First-principles data

At the DFT (r2SCAN) level, a neutral Si vacancy (site 3 of 4) in LaTi3Si4 (space group Pm) (32-atom cell, from the pure elements) (remark: doubtful: it includes the strain energy of another functional's geometry) shows a formation energy of 2.77 eV. According to DFT (LDA), a (001)-oriented perovskite YCrO₃ surface (5.2 Å thick film) (remark: not the ground state; doubtful: it includes the strain energy of another functional's geometry) has a surface energy of 1.89 J m-2. According to DFT-PBEsol, a (110)-oriented monoclinic CoGe surface (10.6 Å thick film) has a work function φ of 4.79 eV. At the DFT-PBEsol level, Sb substituting for S in Hg2STe (space group R3m) (1 in 7) shows an electronic density of states near the Fermi level (within about 0.4 eV) of 0.240 states/eV per atom. According to HSE06@PBE, Al₂PSb (space group P3m1, no. 156) has a computed minimum direct energy gap of 0.927 eV. At the DFT-PBEsol level, a Ti dopant on a Nb site in Ta₂NbN₃ (space group P-6, no. 174) (Ti doping level: 25%) shows a cell parameter a of 5.176 Å, a lattice parameter c of 2.883 Å, an average distance from the dopant site to its 6 nearest neighbors of 2.141 Å and a per-atom volume change ΔV/V0 of -0.863 %. In the lab, CoSi2 (Fm-3m) shows a work function of 4.77 eV (photoemission in ultrahigh vacuum). According to DFT (LDA), a (111)-oriented CaF2-type CoSi₂ surface (12.3 Å thick film) has a work function φ of 5.19 eV. At the DFT-PBEsol level, Sc₄InN₅ (space group C2/m, no. 12) shows a heat of formation of -1.62 eV/atom. At the DFT (r2SCAN) level, SiGe (space group P3m1, no. 156) shows a cell parameter a of 3.908 Å and a lattice parameter c of 6.446 Å. According to DFT (LDA), a (110)-oriented Zr₂CN surface (space group P4/mmm, no. 123) (9.2 Å thick film) has an electronic density of states near the Fermi level (within about 0.2 eV) of 0.208 states/eV per atom. According to PBE+D3, a (101)-oriented KAlTe₂ surface (space group I4/mcm, no. 140) (5.3 Å thick film) has an electron affinity χ of 2.25 eV. At the DFT-PBEsol level, a film, in (311) orientation, of Rh (about 11 Å thick, with platinum in place of the outermost rhodium) shows a mean NN distance of 2.642 Å, a thickness between the outermost atoms of 10.12 Å and a minimum distance d_min from a substitution site to any atom in the rest of the slab of 2.643 Å. Experiment gives Al0.25Ga0.75N (alloy, amorphous) an optical gap of 4.1 eV (film, from transmission cutoff near 300 nm, UV-visible transmission). At the DFT-PBEsol level, a (11-20)-oriented Ga₃AlN₄ surface (space group P3m1, no. 156) (6.3 Å thick film) shows a computed bandgap energy of 2.03 eV. According to DFT-PBE, the neutral O self-interstitial in YLuTa₂O₈ (space group C2, no. 5) (24 atoms per supercell) has a maximum atomic displacement in the host lattice of 0.556 Å. According to HSE06@PBE, a nanosheet of Ga₆TeSe₅ (remark: doubtful) has an ionization energy of 5.99 eV. According to DFT-PBEsol, the (11-20) surface of TaNb3Mo2 (space group P-3m1) (9.1 Å film) has a work function φ of 4.59 eV. At the PBE+D3(BJ) level, Cl substituting for S (site 1 of 4) in InGa3S4 (space group P3m1) (2.78% Cl) (remark: doubtful: the moment doesn't fit the electron count, so bands are partly filled on this k-mesh) shows a total magnetization of the cell of 0.737 Bohr magnetons and a largest local spin magnetic moment μ_spin of 0.016 Bohr magnetons. According to CHGNet 0.3.0 (machine-learned potential), FeCoPt (space group P3m1, no. 156) has a volume per atom of 12.9 A^3/atom. At the DFT-PBEsol level, an O dopant on a N site (site 6 of 6) in Hf₂ZrTa₃N₆ (space group P3m1, no. 156) (1 in every 24 substituted) shows a substitutional energy of -0.67 eV. At the vdW-DF-cx level, Hf₂Sn₃S₇Se₃ (space group P3m1, no. 156) shows a computed maximum gap around the Fermi energy of 0.580 eV and a computed E_LUMO − E_HOMO of 0.580 eV. According to DFT (r2SCAN), a neutral vacancy on the Te sublattice (site 1 of 4) in a sheet of Sb₄AsTe₄Br (20 atoms per supercell) (remark: doubtful) has an electron affinity χ of 5.19 eV. According to HSEsol, a nanosheet of Sn₂H (Cl substituted for the outermost H atoms) (remark: doubtful: the step to a band edge, which was taken from another method's bands, may not hold here) has a computed bandgap energy of 0.00 eV. According to DFT (LDA), a (110)-oriented Si₂N₂O surface (space group Cmc2₁, no. 36) (18.7 Å thick film) has an electron affinity χ of 3.24 eV. At the PBE+D3 level, ZnSnO₃ (space group C2/m, no. 12) shows a heat of formation of -1.56 eV/atom.